How well do first-principles methods describe C9H8N2O2S (P21)?

Volume. In the lab it is 10.69 Å³/atom (160 K, diffraction). Calculations give 10.03 Å³/atom with r2SCAN+rVV10.